DFT results

Np$_2$Se$_5$ (P4$_2$/nmc, no. 137) | rVV10 (remark: doubtful: the k-mesh, or the interpolation on it, may be too coarse) | net magnetic moment: 0.91 μB per atom
Ga$_3$Co$_2$Fe (P4/mmm, no. 123) | DFT (r2SCAN) | net magnetic moment: 0.43 μB per atom
Ni$_4$Co$_5$ (I4/mmm, no. 139) | OFR2 | net magnetic moment: 1.22 μB per atom
Co$_6$RhRu (Pmm2, no. 25), ε$_{biax}$ = +2% in the (001) plane | WC | net magnetic moment: 1.16 μB per atom
Ca2VInAl2S8 (P-42m) | hybrid DFT (HSE06) | net magnetic moment: 0.14 μB per atom
tetragonal BaCuCrAs2 (I-4m2, no. 119), ++− spin pattern | HISS | net magnetic moment: 0.19 μB per atom
Fe5RhPt2 (I4/mmm), -1% biaxial strain in the (001) plane | DFT-PBEsol | net magnetic moment: 1.73 μB per atom
C2 Ru1 U2 (I4/mmm) | DFT (r2SCAN) | net magnetic moment: 0.39 μB per atom
Cr2NiIr5 (I4/mmm) | DFT-PBEsol | net magnetic moment: 0.29 μB per atom
FeNi$_3$ (I4/mmm, no. 139), lattice fixed to that of Ni$_3$Sn | rVV10 | net magnetic moment: 1.17 μB per atom [measured: unstrained Fe0.25Ni0.75 (Pm-3m): saturation moment per atom = 1.22 μB (single crystal, 300 K, atomically ordered, volume magnetization)]
Ni$_2$Au$_3$Ca (P6/mmm, no. 191) | r2SCAN+rVV10 | net magnetic moment: 0.09 μB per atom
Fe$_6$O (P$\bar{3}$1m, no. 162) | DFT (r2SCAN) | net magnetic moment: 2.48 μB per atom
CuCo$_4$Ti$_5$ (P4/mmm, no. 123) | v2-sregTM | net magnetic moment: 0.33 μB per atom
Pd6NiAu (P4/mmm), spins ferromagnetic | DFT-PBEsol (remark: doubtful) | net magnetic moment: 0.19 μB per atom
Heusler MnCo2Si (Fm-3m), +1.2% biaxial strain in the (001) plane | TM | net magnetic moment: 1.25 μB per atom [measured: unstrained MnCo2Si (Fm-3m): saturation moment per atom = 1.27 μB (ground state)]
Ni$_7$Co$_3$ (Amm2, no. 38), under uniaxial strain of -1% in the [100] direction | DFT (r2SCAN) | net magnetic moment: 1.04 μB per atom
Ni$_3$Co$_4$Cu (C2/m, no. 12) | DFT-PBEsol | net magnetic moment: 1.02 μB per atom
C15 Al$_2$U, under uniaxial strain of +2% in the [001] direction | DFT (r2SCAN) | net magnetic moment: 0.99 μB per atom
CrMgRbCl$_6$ (P312, no. 149), opposite spins on successive (0001) layers | DFT (r2SCAN) | net magnetic moment: 0.00 μB per atom
Ru$_3$CrLa$_2$P$_4$ (P$\bar{4}$m2, no. 115) | rMGGAC | net magnetic moment: 0.33 μB per atom
Ag2CuF4 (Cmce) | DFT-PBEsol | net magnetic moment: 0.14 μB per atom
FeMnSr$_3$O$_7$ (Cmmm, no. 65) | r2SCAN+rVV10 | net magnetic moment: 0.58 μB per atom
CrRbCs$_2$F$_6$ (Fm$\bar{3}$m, no. 225) | HSEsol | net magnetic moment: 0.30 μB per atom
FeNaCs$_2$I$_6$ (P$\bar{3}$m1, no. 164) | r2SCAN+SOC | net magnetic moment: 0.50 μB per atom
InRh$_2$Pu$_2$ (P4/mbm, no. 127), [110]–[001] shear strain: +4.5% | PBEsol+D3(BJ) | net magnetic moment: 1.96 μB per atom
V$_2$Sr$_2$O$_5$ (Pmmm, no. 47) | hybrid DFT (HSE06) | net magnetic moment: 0.31 μB per atom
Ba2NiFe2O6 (Cmce) | PBE+U | net magnetic moment: 0.00 μB per atom
Ni$_7$PdPtFe$_3$ (Pmmm, no. 47), [010]–[001] shear strain: +3.6% | DFT (r2SCAN) | net magnetic moment: 1.28 μB per atom
Mn2Fe3Al (P4/mmm), on the lattice of Ti2Fe3Al | DFT-PBEsol | net magnetic moment: 0.85 μB per atom
Pt$_2$PuSi$_2$ (P4/nmm, no. 129), ε$_{biax}$ = +1.5% in the (001) plane | DFT (LDA) (remark: not the ground state) | net magnetic moment: 1.04 μB per atom
Fe$_3$Ta$_2$Zr (P4/mmm, no. 123), ε$_{biax}$ = +1.2% in the (001) plane | AM05 | net magnetic moment: 0.31 μB per atom
Fe$_3$Se$_4$ (C2/m, no. 12), under uniaxial strain of -3% in the [100] direction | DFT-PBEsol | net magnetic moment: 0.00 μB per atom [measured: unstrained Fe3Se4 (C2/m): saturation moment per atom = 0.1671 μB (powder, experimental value quoted from Tewari 2020)]